[r2SCAN+rVV10] Na17CaMg18RhBi17 (Cm): shear modulus = 16 GPa, Young's modulus = 39 GPa
[r²SCAN] VO (Pmmn): largest atomic moment = 2.05 μB, magnetisation = 0.00 T, lead of parallel spins over the best other order = -455 meV per magnetic atom
[HSE] Cu2SiS3 (Cmc21): computed least direct gap = 1.09 eV [lab value: Cu2SiS3 (Cc): band gap 2.56 eV (powder)]
[DD-RSH-CAM] MgS2O7 (P1): computed band gap = 11.14 eV
[r²SCAN] ThMn2Pt3Sb3 (Imm2), (132) surface: surface energy = 0.94 J/m²
[r²SCAN] AlB3C3 (P6_322): volume = 8.8 Å³ per atom
[r²SCAN] LiScMg7Zn (P4/nmm) (remark: the magnetic order is undecided): net magnetic moment = 0.07 μB per atom
[r2SCAN+rVV10] tantalum(IV) sulfide (TaS2) (P6_3mc): density = 6.89 g/cm³, energy above competing phases = 26 meV/atom, cohesive energy = 6.01 eV/atom, states at Fermi level = 0.48 per eV per atom [lab value: TaS2 (phase not stated): cohesive energy 5.87 eV per atom; TaS2 (trigonal): density 7.16 g/cm³ (powder, x-ray diffraction)]
[GGA-PBEsol] Ti6NiPd (Pm-3): net magnetic moment = 0.00 μB per atom
[r²SCAN] Li5V12O30 (C2/m): volume = 11.5 Å³ per atom
[r²SCAN] YHfN2 (P4/mmm): formation energy = -1.91 eV per atom
[GGA-PBEsol] Cu6Ga2Al (P-62m): net magnetic moment = 0.00 μB per atom
[HSE] BeGaPTe (R3m): computed band gap = 2.02 eV
[r²SCAN] Zr9Ta7N24 (R-3), (40-41) surface: ionization potential = 5.43 eV
[r²SCAN] Al35N36H3 (P3m1): shear modulus = 125 GPa, Young's modulus = 310 GPa
[r²SCAN] (230)-oriented Li3CuHgZnSnSiS8 surface (P1) (remark: perhaps lowered by a distortion): surface energy = 0.34 J/m²
[r²SCAN] Y3Pd2 (R-3), (10-11) surface: work function = 3.19 eV
[r2SCANh] Mg11InSe4S8 (P1): volume = 24.1 Å³ per atom
[r²SCAN] CsRbTe2O2F10 (P1): electron self-trapping energy = 1.48 eV, depth of the self-trapped electron's level = 3.43 eV
[r²SCAN] Re3B4 (P63/mmc): volume = 9.9 Å³ per atom
[r²SCAN] lithium aluminum oxide (LiAlO2) (Fd-3m): formation energy = -2.96 eV per atom [lab value: LiAlO2 (P41212): formation enthalpy -1190 kJ/mol (298 K, Kubaschewski's thermochemical tables)]
[r2SCAN+rVV10] IrSiS (P2_1/c): density = 8.95 g/cm³, energy above competing phases = 73 meV/atom, cohesive energy = 5.81 eV/atom
[r²SCAN] Nb2MoIn (I4/mmm): computed band gap = 0.00 eV
[r²SCAN] Pb2SbF7 (Cmc2_1): density = 6.90 g/cm³, energy above competing phases = 8 meV/atom, cohesive energy = 3.97 eV/atom